With DFT (PBEsol), we obtain for ordered Cd0.25Zn0.75S0.75Se0.25 (Cm, #8) a lowest optical-branch frequency at the BZ center (negative for an imaginary mode) of 49.56 cm-1, an average high-frequency dielectric constant of 6.403 and a direction-averaged n(0) of 2.530.
With EAM (force field), we obtain for intermetallic TaW4Mo5 (P4/mmm, #123) (remark: without LO-TO splitting) a top zone-centre optical mode of 240 cm-1.
Calculations on Co6N (cobalt nitride) (P-31m, #162) with TM (remark: doubtful: it includes the strain energy of another functional's geometry) yield an E_form of 0.09 eV/atom.
Calculations on Y5Se4S (I4/mmm) with r2SCAN meta-GGA yield a density of states N(E) averaged over approximately E_F ± 0.2 eV of 0.465 states/eV per atom.
With MACE-MPA-0+D3(BJ) (machine-learned potential), we obtain for C6H7NO3 (P21/m) an E_form of -0.40 eV/atom.
With DFT (PBEsol), we obtain for ordered Cd0.5Hg0.25Zn0.25S (Cm, #8) an E_form of -0.54 eV/atom.
Calculations on Sc2NbSbO8 (Cmmm, #65) (at the lattice parameters of Sc2BiSbO8) with r2SCAN meta-GGA yield a bulk modulus B of 163 GPa.
Calculations on intermetallic YAu2Zn5 (Immm, #71) (ε_biax = +0.75% in the (001) plane) with DFT (PBEsol) yield an atomic volume of 17.4 Å3/atom.
Calculations on C14H4S12 (P-1) (-3% biaxial strain in the (001) plane) with DFT-LDA (remark: doubtful) yield a hole effective mass (harmonic mean over directions) of 1.408 m_0.
With HSE06 hybrid DFT, we obtain for RaSb2O6 (P-31m, #162) a theoretical direct gap E_g,dir of 4.714 eV.
Calculations on C6H10O3 (P3_2, #145) (under an applied pressure of 6 GPa) with r2SCAN+D3(BJ) yield a lattice constant a of 8.808 Å, a c-axis lattice parameter of 5.646 Å, a density of 1.709 g/cm^3, a mean nearest-neighbour distance of 1.123 Å, a min. O–1NN distance of 0.982 Å and a distance from O to its farthest first-shell neighbor of 1.454 Å. In experiments on C6H10O3 (P32) at ambient pressure, a = 9.834, c = 5.995 Å (180 K, diffraction).
With r2SCAN meta-GGA, we obtain for intermetallic Ta2NbW5 (Cmmm, #65) a density of states N(E) averaged over approximately E_F ± 0.4 eV of 0.528 states/eV per atom and an energy relative to the I4/mmm ordering of 6.767 meV/atom.
Calculations on MgHf2Pt4Zn (R-3m) with r2SCAN meta-GGA yield a lattice constant a of 4.552 Å, a c-axis lattice parameter of 22.26 Å, a density of 15.30 g/cm^3, a mean nearest-neighbour distance of 2.770 Å, a min. Mg–1NN distance of 2.766 Å and a distance from Mg to its farthest first-shell neighbor of 2.787 Å.
Calculations on ordered Cs1.5Li1.5As (R-3m, #166) with MACE-MPA-0 (machine-learned potential) yield a Voigt–Reuss–Hill shear modulus of 6.57 GPa, a VRH-averaged elastic modulus E of 17.19 GPa, a C11 of 23.23 GPa, a C12 of 7.99 GPa, a C13 of 11.93 GPa and a C33 of 26.20 GPa.
Calculations on TaWSe5 (C2/c) with PET-OMAD-S (machine-learned potential) yield an atomic volume of 24.6 Å3/atom.
Calculations on intermetallic NbMo8 (I4/mmm, #139) (ε_biax = -1% in the (001) plane) with MACE-MPA-0 (machine-learned potential) yield an E_strain of 5.992 meV/atom and an average in-plane stress (tensile positive) of -6.094 GPa.
Calculations on ordered YIn0.5Ga0.5CO (P3m1, #156) with r2SCAN meta-GGA yield an E_form of -1.46 eV/atom.
Calculations on Cd5CrNi2O8 (cadmium chromium nickel oxide) (P4/mmm, #123) (at the lattice parameters of Mg5CrNi2O8) with PBEsol+DMFT yield a max. long-lived d moment (PM state) of 3.834 Bohr magnetons and a maximum instantaneous local moment of a d shell of 3.903 Bohr magnetons.
With revTPSS, we obtain for InScGe2O7 (C2, #5) a hole effective mass (harmonic mean over directions) of 1.509 m_0.
Calculations on CaOsPtSi2 (calcium osmium platinum silicide) (I-4m2, #119) with DFT-LDA yield a theoretical E_g of 0.00 eV.
Calculations on ordered TiCl1.5Br1.5 (Amm2, #38) with BEEF-vdW yield a strong-absorption edge at α = 10 × 10⁴ cm⁻¹ of 0.972 eV, a 589 nm reflectivity of 13.01 %, a refractive index n (λ = 589 nm) of 2.092, an optical constant k at λ = 589 nm of 0.244, a refractive index n (λ = 193 nm) of 1.512 and an optical constant k at λ = 193 nm of 0.971.
Calculations on CoNi (Pm-3m) with PBEsol+DMFT yield a max. long-lived d moment (PM state) of 1.594 Bohr magnetons and a maximum instantaneous local moment of a d shell of 1.848 Bohr magnetons.
With r2SCAN meta-GGA, we obtain for intermetallic BaPtNiAl5 (Imm2, #44) an atomic volume of 19.2 Å3/atom.
With HSE06 hybrid DFT, we obtain for MgCuSb (magnesium copper antimonide) (P6_3/mmc, #194) a theoretical E_g of 0.00 eV.